DFT results

monoclinic Ni1 Pt1 Si2 (Pm, no. 6) | DFT-PBEsol | volume per atom 12.9 Å³/atom
Ge3C (P-4m2) | GFN1-xTB (tight binding) | Hill-averaged shear modulus G_H 46.55 GPa | modulus of elasticity (Hill average) 120.1 GPa | elastic modulus C11 162.6 GPa | elastic modulus C12 57.94 GPa | elastic modulus C13 66.90 GPa | elastic modulus C33 151.9 GPa
monoclinic Ge1 Ir3 Pd1 Si3 (Pm, no. 6) | DFT-r2SCAN | formation enthalpy -0.62 eV atom⁻¹
Ti2NbMoAl12 (P4/mmm) | DFT-PBEsol | volumetric mass density 4.112 g/cc | mean NN distance 2.688 Å | cell parameter a 3.801 Å | c lattice constant 17.01 Å | mean bond length between the Nb site and its 12 nearest neighbours 2.812 Å
B2 NiAl (Pm-3m, no. 221), (001) plane strained biaxially by -0.75% | MACE-MPA-0 (machine-learned potential) | volume per atom 12.0 Å³/atom; vs experimental value: unstrained NiAl (Pm-3m): volume 11.96 Å³/atom (diffraction)
Cu2GaAl3 (Pmmm) | PBE+D3(BJ) | mean density of states in a window of roughly ±0.2 eV centred on E_F 0.303 states/eV per atom
monoclinic Hf1 Si6 Ti1 W1 (P2, no. 3) | PET-OMAD-S (machine-learned potential) | volume per atom 14.2 Å³/atom
Br4 Fe1 Mn1, isolated sheet, uniaxial strain ε_yy = +2%, y in-plane and ⊥ shortest lattice vector | DFT-PBEsol | magnetization M 1.50 μB/atom
ZrW2Mo (P2/m) | DFT (LDA) | mean density of states in a window of roughly ±0.2 eV centred on E_F 0.771 states/eV per atom | mean Fermi velocity ⟨v_F⟩ 5.050 10⁵ m/s
Cr2MnSb3 (P-3m1) | DFT-PBEsol | volume per atom 19.1 Å³/atom
PdGa2Si2 (P-3m1) | PET-OMAD-S (machine-learned potential) | B_0 77 GPa
Mg2Cd3SeTe4 (Cm) | DFT-PBE | computed energy band gap 1.08 eV
rhombohedral ordered Ga0.6Al0.4N (R3m, no. 160), biaxially strained by +1.5% in the (0001) plane, cell otherwise fixed | BLYP+D3(BJ) | CBM effective mass 0.22 m_e
monoclinic ordered Y3Sc0.5Al0.5N4 (P2/m, no. 10), under uniaxial strain of +0.5% in the [100] direction | DFT-PBEsol | cell parameter a 5.844 Å | unit-cell parameter b 3.335 Å | c lattice constant 11.02 Å | volumetric mass density 5.628 g/cc | mean NN distance 2.337 Å | smallest first-neighbour distance of scandium 2.276 Å
tetragonal Pb1 S5 Sn4 (I4/mmm, no. 139), (001) plane strained biaxially by +0.8% | WC | volume per atom 24.9 Å³/atom
trigonal As1 Bi7 Se4 (P3m1, no. 156), shear strain of +4.5% between the [1-100] and [0001] directions | PBE+D3(BJ) (remark: doubtful) | E(ε) − E(0) 2.668 meV per atom
orthorhombic ordered WGe0.5Si1.5 (Amm2, no. 38), +2% [100] uniaxial strain, lateral dimensions fixed | DFT-PBE (remark: doubtful: the k-mesh, or the interpolation on it, may be too coarse) | mean density of states in a window of roughly ±0.2 eV centred on E_F 0.130 states/eV per atom
wurtzite CdTe | SevenNet-l3i5 (machine-learned potential) | B_0 37 GPa; vs experimental value: CdTe (F-43m): bulk modulus 42.4 GPa
TaNiH (Amm2) | DFT (LDA) | mean density of states in a window of roughly ±0.2 eV centred on E_F 0.665 states/eV per atom | mean Fermi velocity ⟨v_F⟩ 4.412 10⁵ m/s
Ti4Co7Ge6 (Im-3m), at 6 GPa | DFT-PBEsol | mean density of states in a window of roughly ±0.4 eV centred on E_F 0.602 states/eV per atom
orthorhombic Ge8 Nb1 Ta2 W1 (Pmmm, no. 47) | AM05 | formation enthalpy -0.23 eV atom⁻¹
hexagonal Cl6 La1 Y1 (P-6, no. 174), (0001) plane strained biaxially by +2% | DFT-PBE | E(ε) − E(0) 1.878 meV per atom | mean in-plane stress σ_∥ (positive = tensile) 0.548 GPa
ScBiAlInO6 (R3) | DFT-PBE | computed energy band gap 3.05 eV
tetragonal Fe2 Hf1 O6 Sr1 (P4/mmm, no. 123) | TPSS (remark: doubtful: it includes the strain energy of another functional's geometry) | formation enthalpy -2.00 eV atom⁻¹